Relaxed structures from a DFT study of Pt on Bi's site in Bi2Te3 (R-3m)

They can include metastable forms and reference structures, such as a clean host or a free molecule. Learned potentials proposed many of the starting structures, and made any amorphous part.

A periodic cell (Bi19PtTe30, charge +1), relaxed in r2SCAN+rVV10:
50
Lattice="-10.9873 3.8061 0 -2.1975 6.3435 -10.4599 -2.1975 -8.8809 -10.4599" pbc="T T T"
Te -4.408 -2.528 -20.9
Bi -8.774 -0.03 -18.89
Bi -13.182 0.02 -18.811
Te -10.979 -1.252 -17.082
Te -6.601 -1.295 -17.11
Te -13.184 2.536 -17.101
Te -8.77 -2.488 -14.261
Te -4.358 -2.487 -14.282
Te -6.581 1.335 -14.261
Te -13.179 -2.52 -14.241
Te -10.938 1.309 -14.204
Te -13.18 5.132 -14.232
Te -8.818 5.072 -14.211
Bi -8.816 0.033 -12.552
Bi -10.982 -3.802 -12.489
Bi -6.582 -3.787 -12.544
Bi -13.177 -0.005 -12.533
Bi -4.402 0.022 -12.503
Bi -6.594 3.801 -12.465
Bi -10.967 3.901 -12.489
Bi -13.176 7.635 -12.462
Te -8.781 -5.084 -10.473
Te -10.977 -1.259 -10.476
Te -4.408 2.525 -10.434
Te -8.793 2.567 -10.424
Te -10.985 6.344 -10.418
Te -6.588 6.337 -10.43
Te -4.4 -4.842 -10.314
Te -6.354 -1.423 -10.299
Te -2.438 -1.377 -10.273
Pt -4.401 -2.548 -8.712
Bi -2.208 -6.355 -8.436
Bi -8.777 -2.521 -8.429
Bi -6.628 1.235 -8.395
Bi -2.193 1.247 -8.396
Bi -11.024 1.287 -8.423
Bi -4.39 5.044 -8.352
Bi -8.771 5.067 -8.334
Te -6.259 -3.628 -7.039
Te -2.558 -3.629 -7.01
Te -4.422 -0.415 -6.968
Te -8.86 -0.056 -6.641
Te -6.586 3.727 -6.605
Te -11.011 3.766 -6.632
Te -2.215 3.756 -6.617
Te -2.188 -1.242 -3.787
Te -4.372 2.521 -3.819
Te -8.767 2.566 -3.774
Bi -2.202 1.233 -2.07
Bi -6.581 1.307 -2.012

A periodic cell (Bi19PtTe30, charge +3), relaxed in r2SCAN+rVV10 with forces of up to 0.14 eV/Å left:
50
Lattice="-10.9873 3.8061 0 -2.1975 6.3435 -10.4599 -2.1975 -8.8809 -10.4599" pbc="T T T"
Te -4.405 -2.516 -20.833
Bi -8.777 -0.019 -18.911
Bi -13.145 -0.021 -18.788
Te -6.609 -1.279 -17.11
Te -13.21 2.527 -17.134
Te -10.951 -1.214 -17.032
Te -13.184 -2.541 -14.273
Te -8.784 -2.493 -14.293
Te -4.389 -2.478 -14.326
Te -10.976 1.317 -14.25
Te -13.193 5.137 -14.267
Te -6.625 1.342 -14.236
Te -8.796 5.019 -14.171
Bi -6.594 -3.798 -12.567
Bi -13.206 -0.008 -12.591
Bi -8.871 -0.009 -12.587
Bi -11.058 3.89 -12.575
Bi -10.968 -3.779 -12.493
Bi -4.462 -0.01 -12.538
Bi -6.559 3.781 -12.401
Bi -13.126 7.565 -12.45
Te -8.793 -5.092 -10.484
Te -11.051 -1.236 -10.49
Te -6.434 -1.393 -10.393
Te -4.368 2.498 -10.379
Te -10.934 6.308 -10.383
Te -6.56 6.328 -10.414
Te -4.423 -4.834 -10.339
Te -2.465 -1.371 -10.331
Te -8.733 2.518 -10.302
Pt -4.504 -2.541 -8.849
Bi -2.231 -6.541 -8.531
Bi -8.853 -2.512 -8.482
Bi -6.747 1.293 -8.444
Bi -2.072 1.254 -8.389
Bi -11.051 1.367 -8.391
Bi -4.4 4.995 -8.313
Bi -8.709 5.146 -8.276
Te -6.334 -3.61 -7.114
Te -2.77 -3.134 -6.853
Te -4.166 -0.676 -6.905
Te -8.877 -0.045 -6.653
Te -6.596 3.708 -6.586
Te -2.189 3.732 -6.602
Te -10.926 3.794 -6.592
Te -4.364 2.482 -3.842
Te -2.128 -1.262 -3.685
Te -8.754 2.543 -3.736
Bi -2.205 1.286 -2.074
Bi -6.54 1.287 -2.003

A periodic cell (Bi19PtTe30, charge -1), relaxed in r2SCAN+rVV10:
50
Lattice="-10.9873 3.8061 0 -2.1975 6.3435 -10.4599 -2.1975 -8.8809 -10.4599" pbc="T T T"
Bi -13.183 -0.006 -18.834
Bi -8.767 0.066 -18.795
Te -11 -1.314 -17.11
Te -6.571 -1.281 -17.102
Te -13.227 2.522 -17.101
Te -10.891 1.372 -14.357
Te -8.732 -2.481 -14.261
Te -6.549 1.363 -14.281
Te -13.137 -2.475 -14.225
Te -4.351 -2.479 -14.245
Te -13.205 5.144 -14.217
Bi -8.814 0.094 -12.647
Bi -10.956 -3.773 -12.485
Bi -6.56 -3.779 -12.485
Bi -4.411 0.026 -12.475
Bi -13.114 0.054 -12.508
Bi -6.647 3.873 -12.484
Bi -13.182 7.643 -12.458
Bi -11.091 3.801 -12.398
Te -10.926 -1.252 -10.468
Te -2.232 -1.251 -10.466
Te -8.776 2.553 -10.47
Te -6.565 6.37 -10.451
Te -8.771 -5.067 -10.426
Te -13.176 -5.046 -10.441
Te -4.423 2.554 -10.433
Te -10.973 6.355 -10.439
Te -4.381 -4.734 -10.246
Te -6.328 -1.436 -10.202
Pt -4.452 -2.556 -8.611
Bi -2.203 -6.298 -8.439
Bi -6.635 1.196 -8.385
Bi -2.242 1.219 -8.422
Bi -11.059 1.283 -8.433
Bi -8.765 5.064 -8.374
Bi -4.4 5.058 -8.362
Bi -8.754 -2.584 -8.347
Te -2.582 -3.595 -7.001
Te -4.436 -0.443 -6.962
Te -6.567 -3.841 -6.668
Te -11.018 3.777 -6.666
Te -8.878 -0.044 -6.635
Te -6.592 3.745 -6.61
Te -2.229 3.727 -6.643
Te -6.582 -1.199 -3.79
Te -2.17 -1.18 -3.766
Te -8.769 2.586 -3.774
Te -4.343 2.572 -3.793
Bi -2.178 1.28 -2.059
Bi -6.59 1.256 -2.044

A periodic cell (Bi19PtTe30, atomic moments summing to 0.7 μB), relaxed in r2SCAN+rVV10:
50
Lattice="-10.9873 3.8061 0 -2.1975 6.3435 -10.4599 -2.1975 -8.8809 -10.4599" pbc="T T T"
Bi -8.771 0.01 -18.861
Bi -13.185 0.02 -18.811
Te -10.98 -1.262 -17.089
Te -6.588 -1.281 -17.108
Te -13.197 2.538 -17.096
Te -8.754 -2.477 -14.253
Te -4.359 -2.474 -14.258
Te -6.569 1.348 -14.266
Te -13.155 -2.495 -14.235
Te -10.916 1.354 -14.247
Te -13.19 5.14 -14.212
Te -8.824 5.095 -14.218
Bi -8.812 0.066 -12.583
Bi -10.969 -3.788 -12.483
Bi -6.576 -3.783 -12.511
Bi -13.15 0.024 -12.522
Bi -4.406 0.033 -12.483
Bi -6.628 3.839 -12.484
Bi -13.187 7.644 -12.454
Bi -11.059 3.85 -12.392
Te -10.956 -1.245 -10.473
Te -2.201 -8.852 -10.436
Te -8.779 -5.073 -10.45
Te -2.333 -1.304 -10.363
Te -4.415 2.544 -10.429
Te -8.781 2.566 -10.434
Te -10.98 6.364 -10.423
Te -6.578 6.354 -10.44
Te -4.383 -4.796 -10.291
Te -6.337 -1.423 -10.248
Pt -4.432 -2.557 -8.649
Bi -2.205 -6.32 -8.433
Bi -8.767 -2.545 -8.401
Bi -6.627 1.222 -8.382
Bi -2.217 1.241 -8.405
Bi -11.032 1.294 -8.425
Bi -4.396 5.055 -8.354
Bi -8.768 5.074 -8.35
Te -2.556 -3.607 -6.999
Te -4.427 -0.415 -6.952
Te -6.37 -3.704 -6.91
Te -8.861 -0.043 -6.637
Te -6.592 3.748 -6.602
Te -11.012 3.781 -6.641
Te -2.221 3.753 -6.623
Te -2.182 -1.201 -3.77
Te -8.773 2.576 -3.769
Te -4.359 2.551 -3.807
Bi -2.19 1.272 -2.06
Bi -6.589 1.272 -2.034

A periodic cell (Bi37PtTe57, charge +1), relaxed in r2SCAN+rVV10:
95
Lattice="-4.3949 10.1496 -10.4599 -15.3822 3.8061 0 -4.3949 12.687 10.4599" pbc="T T T"
Bi -17.595 12.68 -8.438
Bi -13.204 12.688 -8.434
Bi -8.801 12.681 -8.431
Te -13.173 15.244 -6.757
Te -8.782 15.227 -6.754
Te -4.398 7.599 -6.743
Te -15.385 11.414 -6.741
Te -10.989 11.414 -6.737
Te -6.592 11.414 -6.739
Te -17.576 15.223 -6.744
Te -4.397 10.173 -3.756
Te -13.173 17.79 -3.779
Te -10.99 6.353 -3.74
Te -6.59 6.358 -3.729
Te -17.589 10.154 -3.745
Te -13.183 10.167 -3.741
Te -8.79 10.165 -3.741
Te -15.373 13.979 -3.738
Te -10.982 13.978 -3.734
Te -6.603 13.985 -3.75
Te -17.585 17.787 -3.732
Te -8.799 17.784 -3.728
Bi -15.364 8.885 -2.051
Bi -6.585 8.902 -2.054
Bi -17.565 12.689 -2.079
Bi -8.824 12.728 -2.099
Bi -19.789 16.524 -2.061
Bi -15.363 16.532 -2.065
Bi -13.176 5.078 -2.042
Bi -8.79 5.089 -2.034
Bi -4.388 5.09 -2.037
Bi -10.983 8.885 -2.037
Bi -13.19 12.688 -2.017
Bi -10.964 16.534 -2.008
Bi -6.589 16.52 -2.025
Bi -17.587 20.332 -2.032
Bi -13.178 20.343 -2.018
Bi -8.781 20.323 -2.029
Te -0.008 0.017 0.002
Te -10.987 3.813 -0.004
Te -6.589 3.828 -0.004
Te -2.202 3.824 -0.008
Te -13.188 7.616 -0.019
Te -8.785 7.625 -0.017
Te -15.384 11.417 -0.039
Te -10.973 11.428 -0.017
Te -13.198 15.231 -0.014
Te -8.803 15.21 -0.009
Te -19.788 19.039 -0.019
Te -15.404 19.038 -0.01
Te -10.993 19.031 0.002
Te -21.988 22.838 -0.004
Te -17.588 22.847 0.002
Te -13.202 22.835 0.001
Te -4.398 7.875 0.131
Te -17.799 15.113 0.127
Te -6.362 11.287 0.154
Pt -4.397 10.153 1.69
Bi -11 6.346 2.009
Bi -6.586 6.337 1.984
Bi -15.394 6.352 2.031
Bi -13.202 10.148 2.008
Bi -17.616 10.155 1.98
Bi -8.802 10.164 1.988
Bi -6.621 13.929 1.998
Bi -15.4 13.965 1.991
Bi -11.028 13.951 2.035
Bi -8.801 17.741 2.03
Bi -17.588 17.761 1.999
Bi -13.209 17.759 2.03
Bi -19.801 21.556 2.029
Bi -15.412 21.556 2.043
Bi -11.005 21.562 2.028
Te -6.257 9.079 3.403
Te -17.922 12.89 3.362
Te -19.785 16.097 3.367
Te -15.402 8.922 3.707
Te -10.98 8.885 3.7
Te -13.223 12.668 3.724
Te -8.804 12.686 3.714
Te -15.401 16.477 3.711
Te -11.006 16.492 3.727
Te -6.581 16.461 3.732
Te -17.611 20.28 3.74
Te -13.195 20.288 3.728
Te -15.411 11.452 6.728
Te -10.989 11.451 6.731
Te -6.612 11.451 6.739
Te -17.593 15.23 6.722
Te -13.197 15.238 6.73
Te -19.79 19.007 6.711
Te -8.802 15.288 6.766
Bi -15.386 13.979 8.432
Bi -11.006 13.968 8.444
Bi -6.578 13.971 8.449

A periodic cell (Bi37PtTe57, charge -1), relaxed in r2SCAN+rVV10:
95
Lattice="-4.3949 10.1496 -10.4599 -15.3822 3.8061 0 -4.3949 12.687 10.4599" pbc="T T T"
Bi -17.602 12.679 -8.427
Bi -13.201 12.683 -8.439
Bi -8.816 12.687 -8.447
Te -4.404 7.596 -6.746
Te -15.384 11.406 -6.744
Te -10.988 11.404 -6.748
Te -6.605 11.419 -6.737
Te -17.602 15.221 -6.731
Te -13.215 15.194 -6.715
Te -8.782 15.237 -6.725
Te -13.145 17.798 -3.782
Te -8.764 17.809 -3.752
Te -10.964 6.373 -3.719
Te -6.576 6.373 -3.701
Te -17.585 10.165 -3.727
Te -13.153 10.162 -3.728
Te -8.774 10.178 -3.702
Te -4.402 10.175 -3.726
Te -15.364 13.96 -3.729
Te -10.945 13.965 -3.711
Te -6.594 13.98 -3.722
Te -17.585 17.773 -3.736
Bi -15.351 8.892 -2.054
Bi -17.569 20.315 -2.062
Bi -13.187 20.27 -2.074
Bi -8.784 20.332 -2.06
Bi -13.154 5.091 -2.046
Bi -8.765 5.098 -2.005
Bi -4.372 5.09 -2.028
Bi -10.954 8.903 -1.998
Bi -6.562 8.917 -1.998
Bi -17.569 12.697 -2.029
Bi -13.167 12.685 -2.004
Bi -8.795 12.732 -2.046
Bi -19.777 16.513 -2.017
Bi -15.455 16.451 -1.968
Bi -6.596 16.527 -2.03
Bi -11.015 16.561 -2.044
Te -17.544 15.254 -0.08
Te -15.381 3.838 0.001
Te -10.986 3.818 0.006
Te -6.593 3.831 0.006
Te -2.196 3.836 -0.003
Te -13.19 7.613 -0.006
Te -8.784 7.621 0.021
Te -15.382 11.413 -0.044
Te -10.972 11.427 0.003
Te -13.166 15.236 -0.02
Te -8.785 15.216 0.006
Te -15.379 19.049 -0.028
Te -10.964 19.047 -0.01
Te -19.782 19.051 -0.023
Te -17.577 22.834 -0.013
Te -13.187 22.846 0.008
Te -21.981 22.851 -0.004
Te -4.411 7.95 0.204
Te -6.325 11.264 0.214
Pt -4.449 10.133 1.78
Bi -11.01 6.345 2.047
Bi -15.41 6.371 2.041
Bi -17.657 10.199 2.006
Bi -13.211 10.153 2.016
Bi -11.021 13.932 2.033
Bi -6.609 13.889 2.004
Bi -15.455 13.964 1.98
Bi -17.631 17.713 1.98
Bi -8.8 17.727 2.022
Bi -13.217 17.752 2.009
Bi -19.817 21.542 2.032
Bi -15.419 21.541 2.022
Bi -11.008 21.572 2.018
Bi -6.628 6.421 2.131
Bi -8.762 10.096 2.123
Te -17.971 12.915 3.37
Te -19.79 16.054 3.374
Te -15.411 8.936 3.712
Te -11.035 8.875 3.742
Te -13.241 12.685 3.709
Te -8.787 12.687 3.745
Te -15.4 16.481 3.692
Te -11.009 16.49 3.715
Te -6.576 16.456 3.736
Te -17.609 20.251 3.711
Te -13.191 20.285 3.711
Te -6.638 8.861 3.789
Te -15.401 11.455 6.727
Te -10.978 11.464 6.725
Te -6.577 11.483 6.71
Te -17.56 15.249 6.72
Te -13.172 15.254 6.748
Te -19.769 19.017 6.714
Te -8.789 15.3 6.773
Bi -15.371 13.981 8.429
Bi -10.991 13.985 8.485
Bi -6.562 13.972 8.453

A periodic cell (Bi37PtTe57, atomic moments summing to 0.7 μB), relaxed in r2SCAN+rVV10:
95
Lattice="-4.3949 10.1496 -10.4599 -15.3822 3.8061 0 -4.3949 12.687 10.4599" pbc="T T T"
Bi -17.595 12.676 -8.436
Bi -13.197 12.683 -8.44
Bi -8.804 12.676 -8.445
Te -4.402 7.589 -6.752
Te -15.381 11.407 -6.746
Te -10.987 11.406 -6.744
Te -6.596 11.41 -6.745
Te -17.587 15.218 -6.743
Te -13.188 15.218 -6.738
Te -8.78 15.223 -6.75
Te -13.178 17.771 -3.774
Te -10.982 6.353 -3.731
Te -6.586 6.354 -3.719
Te -17.586 10.146 -3.74
Te -13.176 10.155 -3.735
Te -8.781 10.165 -3.726
Te -4.4 10.165 -3.74
Te -15.38 13.964 -3.733
Te -10.966 13.968 -3.73
Te -6.6 13.976 -3.742
Te -17.594 17.765 -3.727
Te -8.786 17.787 -3.742
Bi -17.568 12.683 -2.054
Bi -8.808 12.725 -2.079
Bi -13.172 5.078 -2.039
Bi -8.78 5.08 -2.026
Bi -4.383 5.072 -2.042
Bi -15.364 8.876 -2.048
Bi -10.971 8.889 -2.026
Bi -6.575 8.898 -2.025
Bi -13.181 12.682 -2.019
Bi -19.788 16.509 -2.036
Bi -15.452 16.46 -1.981
Bi -10.994 16.539 -2.033
Bi -6.6 16.514 -2.029
Bi -17.59 20.311 -2.04
Bi -13.187 20.288 -2.048
Bi -8.788 20.316 -2.04
Te -0.006 0.014 0
Te -10.987 3.808 -0.002
Te -6.59 3.813 -0.011
Te -2.203 3.819 -0.011
Te -13.186 7.611 -0.014
Te -8.788 7.61 -0.008
Te -15.38 11.409 -0.04
Te -10.973 11.423 -0.016
Te -17.669 15.177 0.016
Te -13.182 15.225 -0.018
Te -8.798 15.203 -0.006
Te -19.792 19.034 -0.016
Te -15.397 19.037 -0.015
Te -10.986 19.029 -0.003
Te -21.986 22.836 -0.005
Te -17.589 22.832 -0.005
Te -13.2 22.827 0
Te -4.407 7.898 0.165
Te -6.349 11.262 0.187
Pt -4.425 10.127 1.746
Bi -11 6.339 2.025
Bi -15.398 6.357 2.028
Bi -6.602 6.353 2.03
Bi -13.195 10.146 2.011
Bi -8.789 10.127 2.032
Bi -17.626 10.17 1.985
Bi -11.021 13.938 2.028
Bi -6.614 13.9 2.004
Bi -15.426 13.958 1.983
Bi -17.612 17.726 1.989
Bi -13.214 17.746 2.017
Bi -8.799 17.726 2.021
Bi -19.807 21.542 2.03
Bi -15.417 21.542 2.033
Bi -11.008 21.559 2.019
Te -17.93 12.886 3.372
Te -19.787 16.074 3.38
Te -6.407 8.975 3.527
Te -15.4 8.924 3.704
Te -10.998 8.87 3.721
Te -13.228 12.672 3.713
Te -8.798 12.673 3.724
Te -15.406 16.471 3.703
Te -11.006 16.483 3.719
Te -6.583 16.45 3.733
Te -17.612 20.258 3.725
Te -13.193 20.28 3.717
Te -15.412 11.442 6.728
Te -10.993 11.438 6.73
Te -6.603 11.448 6.726
Te -17.586 15.232 6.724
Te -13.191 15.229 6.735
Te -19.786 19.003 6.715
Te -8.8 15.274 6.758
Bi -15.387 13.971 8.43
Bi -6.578 13.956 8.448
Bi -11.002 13.958 8.456

A periodic cell (Bi37PtTe57, charge +1), relaxed in r2SCAN+rVV10:
95
Lattice="-4.3949 10.1496 -10.4599 -15.3822 3.8061 0 -4.3949 12.687 10.4599" pbc="T T T"
Bi -17.585 12.691 -8.417
Bi -13.194 12.706 -8.414
Bi -8.798 12.693 -8.414
Te -4.4 7.612 -6.707
Te -15.388 11.423 -6.703
Te -10.996 11.419 -6.705
Te -6.597 11.43 -6.702
Te -17.581 15.24 -6.707
Te -8.79 15.244 -6.719
Te -13.174 15.27 -6.697
Te -10.989 6.343 -3.772
Te -6.59 6.349 -3.764
Te -17.582 10.152 -3.776
Te -13.185 10.153 -3.778
Te -8.794 10.157 -3.775
Te -4.395 10.16 -3.789
Te -15.366 13.968 -3.78
Te -10.969 13.962 -3.765
Te -6.597 13.972 -3.777
Te -17.574 17.778 -3.783
Te -13.169 17.783 -3.763
Te -8.81 17.781 -3.766
Bi -13.182 5.073 -2.052
Bi -4.395 5.06 -2.077
Bi -15.372 8.872 -2.068
Bi -10.994 8.88 -2.051
Bi -6.597 8.893 -2.07
Bi -17.575 12.696 -2.082
Bi -8.819 12.715 -2.104
Bi -19.782 16.512 -2.074
Bi -15.347 16.532 -2.109
Bi -17.598 20.326 -2.058
Bi -8.799 5.082 -2.045
Bi -13.195 12.679 -2.033
Bi -10.965 16.521 -2.013
Bi -6.604 16.517 -2.043
Bi -13.184 20.345 -2.026
Bi -8.788 20.314 -2.043
Te -0.009 0.016 0.004
Te -10.987 3.815 0.002
Te -6.587 3.832 -0.004
Te -2.206 3.823 -0.011
Te -13.189 7.619 -0.013
Te -8.789 7.626 -0.017
Te -15.377 11.411 -0.039
Te -10.971 11.428 -0.014
Te -13.208 15.233 -0.02
Te -8.804 15.209 -0.004
Te -19.789 19.044 -0.027
Te -15.408 19.026 -0.025
Te -10.993 19.031 0.002
Te -21.986 22.84 -0.003
Te -13.204 22.839 0.008
Te -17.591 22.851 -0.001
Te -4.394 7.884 0.138
Te -6.363 11.296 0.148
Te -17.813 15.103 0.14
Pt -4.404 10.156 1.708
Bi -15.391 6.363 2.046
Bi -10.99 6.358 2.035
Bi -6.58 6.358 1.999
Bi -17.606 10.158 2.001
Bi -13.188 10.155 2.036
Bi -8.787 10.168 2.005
Bi -6.611 13.94 2.004
Bi -15.403 13.977 1.997
Bi -17.584 17.752 1.998
Bi -13.197 17.767 2.043
Bi -8.793 17.751 2.045
Bi -19.794 21.559 2.045
Bi -15.408 21.558 2.05
Bi -10.997 21.574 2.048
Bi -11.022 13.956 2.05
Te -6.258 9.091 3.405
Te -17.925 12.892 3.395
Te -19.786 16.106 3.393
Te -8.8 12.698 3.744
Te -15.406 16.492 3.738
Te -15.397 8.924 3.756
Te -10.97 8.892 3.761
Te -13.236 12.687 3.759
Te -11.005 16.499 3.759
Te -6.585 16.47 3.762
Te -17.615 20.273 3.763
Te -13.199 20.3 3.761
Te -15.424 11.449 6.675
Te -10.986 11.442 6.692
Te -6.602 11.428 6.698
Te -17.593 15.225 6.688
Te -13.194 15.229 6.696
Te -8.797 15.256 6.719
Te -19.784 18.987 6.679
Bi -15.397 13.973 8.414
Bi -11.017 13.961 8.433
Bi -6.581 13.952 8.437

A periodic cell (Bi37PtTe57, charge -1), relaxed in r2SCAN+rVV10:
95
Lattice="-4.3949 10.1496 -10.4599 -15.3822 3.8061 0 -4.3949 12.687 10.4599" pbc="T T T"
Bi -17.588 12.687 -8.41
Bi -13.19 12.695 -8.421
Bi -8.808 12.696 -8.434
Te -4.405 7.611 -6.708
Te -15.386 11.416 -6.701
Te -10.991 11.415 -6.711
Te -6.605 11.434 -6.705
Te -17.596 15.233 -6.694
Te -13.209 15.214 -6.671
Te -8.786 15.252 -6.691
Te -10.968 6.357 -3.756
Te -13.169 10.148 -3.764
Te -17.581 10.157 -3.76
Te -4.405 10.155 -3.759
Te -15.371 13.947 -3.758
Te -6.592 13.966 -3.754
Te -17.587 17.759 -3.77
Te -13.134 17.79 -3.807
Te -8.769 17.795 -3.783
Te -6.582 6.364 -3.73
Te -8.78 10.166 -3.736
Te -10.952 13.952 -3.748
Bi -13.167 5.083 -2.052
Bi -15.368 8.881 -2.061
Bi -8.804 12.721 -2.055
Bi -11.019 16.549 -2.064
Bi -17.584 20.305 -2.08
Bi -13.19 20.266 -2.092
Bi -8.791 20.32 -2.068
Bi -8.781 5.089 -2.015
Bi -4.384 5.083 -2.043
Bi -10.973 8.895 -2.015
Bi -6.577 8.906 -2.005
Bi -17.579 12.701 -2.034
Bi -13.181 12.677 -2.015
Bi -19.778 16.498 -2.029
Bi -15.443 16.457 -1.994
Bi -6.61 16.52 -2.047
Te -17.544 15.251 -0.087
Te -15.381 3.831 0.007
Te -10.987 3.817 0.011
Te -6.591 3.834 0.005
Te -2.2 3.832 -0.001
Te -13.188 7.619 0.001
Te -8.793 7.62 0.018
Te -15.381 11.414 -0.037
Te -10.972 11.425 0.001
Te -13.166 15.238 -0.022
Te -8.794 15.217 0.005
Te -19.782 19.047 -0.022
Te -10.971 19.043 -0.009
Te -15.375 19.05 -0.034
Te -21.976 22.848 -0.001
Te -17.583 22.838 -0.012
Te -13.19 22.845 0.012
Te -4.409 7.942 0.214
Te -6.329 11.268 0.221
Pt -4.427 10.148 1.777
Bi -17.64 10.197 2.02
Bi -13.198 10.161 2.046
Bi -11.013 13.942 2.041
Bi -6.601 13.906 2.008
Bi -15.451 13.978 1.983
Bi -17.616 17.711 1.976
Bi -8.79 17.742 2.034
Bi -13.201 17.762 2.021
Bi -19.8 21.548 2.045
Bi -15.411 21.546 2.031
Bi -10.999 21.579 2.035
Bi -15.399 6.379 2.054
Bi -10.997 6.354 2.065
Bi -6.618 6.436 2.144
Bi -8.744 10.101 2.138
Te -17.958 12.918 3.387
Te -19.78 16.074 3.386
Te -13.251 12.705 3.744
Te -15.401 16.494 3.721
Te -11 16.5 3.748
Te -17.61 20.248 3.742
Te -13.195 20.302 3.749
Te -15.407 8.938 3.766
Te -11.023 8.887 3.79
Te -6.625 8.883 3.801
Te -8.789 12.701 3.77
Te -6.579 16.471 3.764
Te -15.414 11.45 6.679
Te -10.981 11.449 6.69
Te -6.573 11.458 6.684
Te -17.567 15.243 6.685
Te -13.174 15.241 6.713
Te -8.787 15.281 6.74
Te -19.769 19.001 6.687
Bi -15.386 13.976 8.412
Bi -6.573 13.956 8.442
Bi -11 13.98 8.472

A periodic cell (Bi37PtTe57, atomic moments summing to 0.7 μB), relaxed in r2SCAN+rVV10:
95
Lattice="-4.3949 10.1496 -10.4599 -15.3822 3.8061 0 -4.3949 12.687 10.4599" pbc="T T T"
Bi -17.587 12.681 -8.417
Bi -13.191 12.693 -8.42
Bi -8.801 12.682 -8.429
Te -4.404 7.603 -6.711
Te -15.387 11.414 -6.705
Te -10.994 11.41 -6.711
Te -6.601 11.424 -6.707
Te -17.59 15.228 -6.703
Te -13.187 15.238 -6.688
Te -8.787 15.238 -6.714
Te -10.981 6.34 -3.767
Te -6.588 6.348 -3.751
Te -17.582 10.144 -3.772
Te -13.178 10.143 -3.775
Te -8.786 10.155 -3.759
Te -4.401 10.15 -3.775
Te -15.375 13.953 -3.766
Te -10.961 13.95 -3.762
Te -6.597 13.963 -3.769
Te -17.588 17.756 -3.77
Te -13.17 17.766 -3.776
Te -8.793 17.779 -3.775
Bi -13.178 5.07 -2.053
Bi -4.391 5.06 -2.065
Bi -15.373 8.865 -2.068
Bi -17.576 12.688 -2.063
Bi -8.811 12.712 -2.082
Bi -19.783 16.498 -2.053
Bi -17.598 20.305 -2.067
Bi -13.192 20.285 -2.068
Bi -8.793 20.308 -2.056
Bi -8.791 5.074 -2.037
Bi -10.984 8.88 -2.041
Bi -6.587 8.891 -2.04
Bi -13.188 12.672 -2.031
Bi -15.449 16.458 -2.005
Bi -11 16.53 -2.049
Bi -6.612 16.511 -2.049
Te -0.006 0.011 0.003
Te -10.988 3.808 0.003
Te -6.59 3.817 -0.008
Te -2.205 3.817 -0.01
Te -13.188 7.612 -0.009
Te -8.792 7.612 -0.006
Te -15.378 11.405 -0.04
Te -10.975 11.419 -0.012
Te -17.664 15.178 0.005
Te -13.188 15.228 -0.022
Te -8.8 15.205 -0.001
Te -19.789 19.036 -0.023
Te -15.397 19.031 -0.026
Te -10.988 19.028 -0.004
Te -21.985 22.836 -0.003
Te -17.59 22.835 -0.007
Te -13.201 22.83 0.007
Te -4.401 7.903 0.173
Te -6.348 11.271 0.186
Pt -4.426 10.135 1.76
Bi -10.994 6.347 2.047
Bi -15.394 6.363 2.046
Bi -6.595 6.371 2.05
Bi -17.619 10.17 2.005
Bi -13.188 10.15 2.04
Bi -11.016 13.942 2.043
Bi -6.607 13.913 2.006
Bi -15.426 13.97 1.986
Bi -17.602 17.722 1.986
Bi -8.792 17.737 2.038
Bi -13.201 17.756 2.032
Bi -19.798 21.546 2.045
Bi -15.411 21.544 2.041
Bi -11 21.568 2.039
Bi -8.775 10.131 2.054
Te -17.93 12.892 3.396
Te -19.782 16.088 3.397
Te -6.398 8.998 3.54
Te -13.243 12.688 3.747
Te -15.406 16.483 3.728
Te -15.4 8.923 3.756
Te -10.989 8.877 3.773
Te -8.797 12.686 3.753
Te -11.003 16.49 3.752
Te -6.584 16.46 3.762
Te -17.615 20.252 3.752
Te -13.198 20.294 3.754
Te -15.422 11.439 6.676
Te -10.992 11.429 6.688
Te -6.593 11.428 6.69
Te -17.586 15.224 6.686
Te -13.189 15.221 6.702
Te -8.796 15.256 6.725
Te -19.781 18.983 6.682
Bi -6.583 13.94 8.435
Bi -15.396 13.965 8.412
Bi -11.01 13.953 8.446

A periodic cell (Bi19PtTe30, charge -1), relaxed in r2SCAN+rVV10 with forces of up to 0.10 eV/Å left:
50
Lattice="-10.9873 3.8061 0 -2.1975 6.3435 -10.4599 -2.1975 -8.8809 -10.4599" pbc="T T T"
Bi -8.761 0.005 -18.916
Bi -13.204 -0.022 -18.848
Te -11.004 -1.267 -17.111
Te -6.636 -1.305 -17.114
Te -13.143 2.491 -17.121
Te -4.403 -2.488 -14.292
Te -6.604 1.316 -14.261
Te -13.188 5.145 -14.293
Te -13.208 -2.506 -14.243
Te -8.798 -2.496 -14.245
Te -11.038 1.329 -14.235
Te -8.861 5.034 -14.204
Bi -11.004 -3.788 -12.495
Bi -6.592 -3.782 -12.523
Bi -13.174 0.036 -12.532
Bi -4.405 0.024 -12.544
Bi -11.049 3.805 -12.54
Bi -13.204 7.635 -12.488
Bi -8.741 -0.023 -12.413
Bi -6.664 3.775 -12.447
Te -6.609 -1.274 -10.554
Te -8.809 -5.095 -10.486
Te -11.027 -1.253 -10.47
Te -4.408 2.516 -10.453
Te -2.232 6.345 -10.458
Te -8.865 2.538 -10.43
Te -11.015 6.34 -10.433
Te -6.624 6.323 -10.449
Te -4.411 -4.791 -10.25
Te -2.485 -1.437 -10.2
Pt -4.428 -2.563 -8.698
Bi -8.742 -2.539 -8.451
Bi -6.627 1.202 -8.451
Bi -2.229 1.196 -8.41
Bi -8.807 5.047 -8.366
Bi -4.398 5.053 -8.391
Bi -2.177 -6.293 -8.304
Bi -11.094 1.203 -8.313
Te -6.239 -3.635 -7.071
Te -4.431 -0.47 -7.023
Te -8.799 -0.074 -6.657
Te -6.605 3.714 -6.655
Te -2.206 -3.884 -6.572
Te -2.249 3.746 -6.64
Te -11.037 3.755 -6.621
Te -2.243 -1.207 -3.771
Te -4.406 2.51 -3.823
Te -8.79 2.571 -3.782
Bi -2.225 1.258 -2.062
Bi -6.618 1.274 -2.019
